First-principles data

According to r2SCAN, chalcopyrite CuGaS₂ (uniaxial [110] strain of -3%, laterally clamped) has an electron effective mass of 0.18 m₀. As measured, unstrained CuGaS2 (I-42d) has an electron mass of 0.13 m_e (phase-shift-difference).

At the PBEsol level, tetragonal CrZn₃ (I4/mmm) shows a density of states within about 0.2 eV of the Fermi energy of 0.462 states/eV per atom, a spin polarisation in the vicinity of the Fermi level of -9.33 %, a G_VRH of 60.97 GPa, a VRH Young's modulus of 153.7 GPa, an elastic constant C11 of 165.0 GPa and an elastic constant C12 of 75.82 GPa.

According to PBEsol+DMFT, monoclinic InCrO₂ (C2/m) has a largest lasting magnetic moment of any d shell in the paramagnetic regime of 2.908 μ_B and a highest instantaneous on-site magnetic moment of the d electrons of 3.055 μ_B.

According to MS-B86bl, hexagonal Zr₄SnC₂Sb (P-6m2) has a mean atomic volume of 18.0 Å³ per atom.

At the HSE06 level, BeZn3TeS3 (Imm2) (Cm order with 42% unlike pairs) shows a theoretical VBM–CBM gap of 2.20 eV.

According to r2SCAN, Cu2MgCl4 (Aem2) (at 1 GPa) (remark: doubtful: this method may have relaxed the cell to another structure than the given one) has a direction-averaged hole mass mh (harmonic mean) of 1.808 m₀.

At the PBEsol level, CdNi2Al (P4/mmm) shows a lowest optical phonon frequency at Γ (imaginary shown as negative) of 124.3 1/cm.

According to r²SCAN-L, trigonal NbW₃S₃Se₅ (P3m1) ((0001) in-plane biaxial strain of +2%, no out-of-plane cell relaxation) has a theoretical VBM–CBM gap of 0.00 eV.

At the LDA level, LaYO3 (P-6m2) (+1.6% biaxial strain in the (0001) plane, other dimensions held) shows a direction-averaged hole mass mh (harmonic mean) of 1.567 m₀, a ΔE vs. the undeformed cell of 6.951 meV/atom and a direction-averaged in-plane stress σip (positive for tension) of 3.613 GPa.

At the LDA level, tetragonal FeSbO₄ (I4₁md) (FM state) shows a density of states within about 0.4 eV of the Fermi energy of 0.468 states/eV per atom, a spin polarisation in the vicinity of the Fermi level of -61.01 % and a maximum atom-resolved spin moment of 2.577 μ_B.

According to r2SCAN, orthorhombic RhNiAgIn₃ (Amm2) ((001) biaxial strain, ε = +1%) (remark: doubtful) has a ΔE vs. the undeformed cell of 1.968 meV/atom.

At the rVV10 level, triclinic C₂₀H₁₀Cl₈O₄ (P-1) shows a mean atomic volume of 12.7 Å³ per atom.

At the WC level, Al3Te2Se2 (C2/m) (+0.75% biaxial strain in the (100) plane) shows a density of states within about 0.2 eV of the Fermi energy of 0.219 states/eV per atom, a ΔE vs. the undeformed cell of 0.966 meV/atom and a direction-averaged in-plane stress σip (positive for tension) of 0.807 GPa.

At the HSE06+D3 level, 3R-MoS₂ (R3m) (+6.75% [11-20]/[0001] shear strain) shows a theoretical Eg^dir of 2.262 eV, a direction-averaged hole mass mh (harmonic mean) of 0.710 m₀, a ΔE vs. the undeformed cell of 2.831 meV/atom and a tangential stress of 0.828 GPa. Experiment gives unstrained MoS2 (2H, P63/mmc) a hole mass of 0.8 m_e (in the basal plane, 20 K, ARPES).

According to QSGW, CdSiO3 (R-3) has a theoretical Eg^dir of 5.604 eV. When CdSiO3 (P21/c) is measured, the band gap is 5.1 eV (powder, 10 K, synchrotron UV-VUV luminescence excitation edge).

At the PBEsol level, orthorhombic Pt₂Al (Pnma) ((100) biaxial strain, ε = +0.5%) shows a mean atomic volume of 14.5 Å³ per atom.

According to PBEsol, Cr2TiW2N5 (P-6m2) (P-6m2 order with 10% unlike pairs) has a mean atomic volume of 9.2 Å³ per atom.

According to TM, Ba3ScTi2O9 (P-3m1) (on the lattice of Ba3ScMn2O9) has a density of states within about 0.4 eV of the Fermi energy of 0.552 states/eV per atom.

At the TPSS level, delafossite ScCuO₂ (R-3m) ((0001) in-plane biaxial strain of +4.5%, no out-of-plane cell relaxation) shows a ΔE vs. the undeformed cell of 39.80 meV/atom and a direction-averaged in-plane stress σip (positive for tension) of 10.42 GPa.

According to MACE-MPA-0 (machine-learned potential), tetragonal InScBi (P4/nmm) (remark: without LO-TO splitting) has an ω_max(Γ) of 172 1/cm.

At the HSE06 level, orthorhombic Hf₃TiCr₂Si₄ (Amm2) (ε_[100] = +1%, uniaxial) shows a density of states within about 0.2 eV of the Fermi energy of 0.310 states/eV per atom, a ΔE vs. the undeformed cell of 1.008 meV/atom and a uniaxial stress σ (positive in tension) of 1.986 GPa.

At the HSE06 level, MgIrLi2 (P4/mmm) (remark: doubtful) shows a density of states within about 0.2 eV of the Fermi energy of 0.249 states/eV per atom and a ⟨vF⟩ of 9.806 10⁵ m/s.

According to GW (G₀W₀@r²SCAN), tetragonal Pb₂ZrTiO₆ (P4/mmm) has a theoretical VBM–CBM gap of 2.82 eV.

According to r2SCAN, orthorhombic Pd₂As (Cmc2₁) ((001) biaxial strain, ε = -2.4%) has an a-axis length of 3.322 angstrom, a lattice parameter b of 16.47 angstrom, a unit-cell parameter c of 6.749 angstrom, a density of 10.35 g/cm³, a nearest-neighbor distance averaged over all atoms of 2.550 angstrom and a minimum first-shell distance around As of 2.514 angstrom. Experiment gives Pd2As (Cmc21) a = 3.245, b = 16.844, c = 6.576 Å (on the paper's own axes). Experiment gives unstrained Pd2As (palladoarsenide, P2/m) a density of 10.54 g/cm³ (X-ray density).